Computed values

Task: estimate the DFT (PBE) result for antifluorite K2ReBr6 (Fm-3m) (remark: not the ground state).
Answer: largest atomic spin magnetic moment 2.350 μ_B

As measured, PVO4 (Cmcm) has an ordered moment of 0.8 μB (for V, 2 K, neutron powder diffraction).
Task: estimate the PBE+U result for CrVO4-type PVO4 (Cmcm).
Answer: largest atomic spin magnetic moment 1.910 μ_B

Task: estimate the DFT-LDA result for tetragonal MoO₂.
Answer: largest atomic spin magnetic moment 0.001 μ_B

Task: estimate the HSE03 result for CoMgCr4O8 (F-43m) (remark: not the ground state).
Answer: largest atomic spin magnetic moment 2.904 μ_B

Q: What does DFT (PBE) give for Sr₂TiMnO₆ (P4/mmm) (sheared by +3% between the [110] and [001] axes) (remark: not the ground state)?
A: The largest atomic spin magnetic moment is 2.586 μ_B.

Task: estimate the DFT (r2SCAN) result for CrTiN₂ (P6₃/mmc).
Answer: largest atomic spin magnetic moment 2.505 μ_B

When unstrained FeCr2S4 (Fd-3m) is measured, the ordered moment is 3.69 μB (for Fe, 4 K, neutron powder diffraction).
Task: estimate the DFT (PBE) result for daubréelite (FeCr₂S₄) ((001) in-plane biaxial strain of -1%) (remark: not the ground state).
Answer: largest atomic spin magnetic moment 3.105 μ_B, E_strained − E_unstrained 1.538 meV atom⁻¹ and direction-averaged in-plane stress σip (positive for tension) -1.225 GPa

Task: estimate the DFT (PBE) result for ScAu2FeO4 (C2/m) (-0.5% biaxial strain in the (001) plane).
Answer: largest atomic spin magnetic moment 3.809 μ_B, E_strained − E_unstrained 0.565 meV atom⁻¹ and direction-averaged in-plane stress σip (positive for tension) -1.035 GPa

Q: What does HSEsol give for MoSn₂Se₆ (C2/m) (remark: not the ground state)?
A: The largest atomic spin magnetic moment is 1.363 μ_B.

Q: What does hybrid DFT (HSE06) give for MnZnS2 (Cm) (+1% biaxial strain in the (001) plane, other dimensions held)?
A: The largest atomic spin magnetic moment is 4.231 μ_B.

Task: estimate the DFT (r2SCAN) result for NaFeTiF₆ (P321).
Answer: largest atomic spin magnetic moment 3.720 μ_B

Q: What does hybrid DFT (HSE06) give for MnCr2O4 (Fd-3m)?
A: The largest atomic spin magnetic moment is 3.970 μ_B.

Q: What does DFT (PBEsol) give for MgCu₄O₅ (P6₃mc)?
A: The largest atomic spin magnetic moment is 0.094 μ_B.

Task: estimate the DFT-LDA result for Ni4TiGeO8 (F-43m) (remark: not the ground state).
Answer: largest atomic spin magnetic moment 1.493 μ_B

Task: estimate the DFT (PBE) result for WFe₂₂B₆ (F4̄3m).
Answer: largest atomic spin magnetic moment 2.620 μ_B

Q: What does PBE+D3(BJ) give for NbMo₂ReS₈ (P6̄m2) (remark: doubtful)?
A: The largest atomic spin magnetic moment is 0.357 μ_B.